{"compound": "Ti4V9", "space_group": "R-3m", "method": "r²SCAN", "volume per atom [Å^3/atom]": 14.6}
{"compound": "Rb2MoCl2F4", "space_group": "C2/m", "method": "r2SCAN+U", "volume per atom [Å^3/atom]": 21.8}
{"compound": "TiNi", "space_group": "P31m", "experimental value": "TiNi (P21/m): volume = 13.69 Å³/atom (diffraction)", "method": "r²SCAN", "volume per atom [Å^3/atom]": 13.3}
{"compound": "Zr2MnRh", "space_group": "P4/mmm", "method": "r²SCAN", "volume per atom [Å^3/atom]": 17.8}
{"compound": "Eu2MgTaO6", "space_group": "P21/c", "method": "r²SCAN", "volume per atom [Å^3/atom]": 12.3}
{"compound": "HfTa5Ru6", "space_group": "Cmmm", "method": "r²SCAN", "volume per atom [Å^3/atom]": 16.0}
{"compound": "ScTi2Ga2", "space_group": "P4/mbm", "method": "r²SCAN", "volume per atom [Å^3/atom]": 17.8}
{"compound": "CsCo2Se3", "space_group": "Cmcm", "method": "r2SCAN+rVV10", "volume per atom [Å^3/atom]": 26.4}